DFT results

| Crystal | Space group | System | Method | Remark | Electron effective mass [m_e] | experimental value |
|---|---|---|---|---|---|---|
| trigonal Mg6Te5Se | P31m, no. 157 | - | GGA-PBEsol | - | 0.18 | - |
| PbSnS2 | P21/m | - | rev-vdW-DF2 | doubtful: the cells may differ in a second way, such as a distortion that only some of them made, so their differences needn't come from the stated change | 0.20 | - |
| cubic BaSrZrPbO6 | F-43m, no. 216 | - | GGA-PBE | - | 0.37 | - |
| Rb2CaSnCl5Br | Amm2 | - | GGA-PBE | doubtful | 0.49 | - |
| Pb4S2SeTe | R3m | - | BLYP | doubtful | 0.16 | - |
| SnGeS4 | - | 2D sheet | PW91 | - | 0.42 | - |
| SrPbLa4O8 | Amm2 | - | r²SCAN | - | 1.50 | - |
| cubic Cs3KNa4Se4 | P-43m, no. 215 | - | r²SCAN | - | 0.32 | - |
| cubic magnesium cobalt sulfide | Fd-3m, no. 227 | - | LDA | - | 0.59 | - |
| rhombohedral InAlO3 | R3c, no. 161 | - | PBE+D3 | - | 0.27 | - |
| MgCd2ZnS4 | I-4 | - | GLLB-SC | - | 0.23 | - |
| Na2TaNbO6 | R3 | - | GGA-PBE | - | 2.83 | - |
| cubic Li4Mg4AsP3 | P-43m, no. 215 | - | GGA-PBEsol | - | 0.30 | - |
| cubic ZnCdRh4O8 | F-43m, no. 216 | - | r²SCAN | - | 0.77 | - |
| monoclinic Ag6AsPS8 | Pm, no. 6 | - | PBE+D3(BJ) | - | 0.18 | - |
| InGa4AlN6 | P3 | - | GGA-PBEsol | - | 0.17 | - |
| orthorhombic boron nitride | Fmm2, no. 42 | 2D sheet, 2-layer | LDA | - | 0.44 | - |
| tetragonal BaH2GeO4 | I-42d, no. 122 | - | WC | - | 0.42 | - |
| monoclinic Be2IBr3 | Cm, no. 8 | - | PBE+D3(BJ) | - | 0.57 | - |
| tetragonal calcium zirconate | I4/mcm, no. 140 | - | LDA | - | 0.87 | - |
| Al4As3P | P-43m | - | GGA-PBE | - | 0.31 | - |
| monoclinic Cs4ZnHgCl8 | Pm, no. 6 | - | r²SCAN | - | 0.91 | - |
| orthorhombic InGaS2 | Pmn21, no. 31 | - | r²SCAN | doubtful: it relaxed to a cell whose proportions differ from the given one's by over 8% | 0.53 | - |
| monoclinic Mg3ZnSi4O12 | C2, no. 5 | - | GGA-PBEsol | - | 0.44 | - |
| hexagonal Rb2Mg2Br3I3 | P-6m2, no. 187 | - | BLYP+D3 | - | 0.28 | - |
| InGaP2 | P3m1 | - | GGA-PBEsol | - | 0.11 | InGaP2 (alloy, F-43m): electron mass 0.092 m_e (film, optically detected cyclotron resonance) |
| monoclinic WMoS2Se2 | Cm, no. 8 | 2D sheet, 1 ML | PBE+D3(BJ) | - | 0.48 | - |
| rhombohedral chromium(III) chloride | - | 2D sheet, 2-layer | LDA | - | 1.71 | - |
| Sn3SiS8 | C2 | - | r2SCAN+rVV10 | - | 0.44 | - |
| triclinic Si3GeC2O2S2 | P1, no. 1 | - | GGA-PBE | doubtful | 0.56 | - |
| rhombohedral Al2AsSb | R3m, no. 160 | - | GGA-PBE | - | 0.09 | - |
| cubic Cu4OS | P-43m, no. 215 | - | PBE+U | - | 0.50 | - |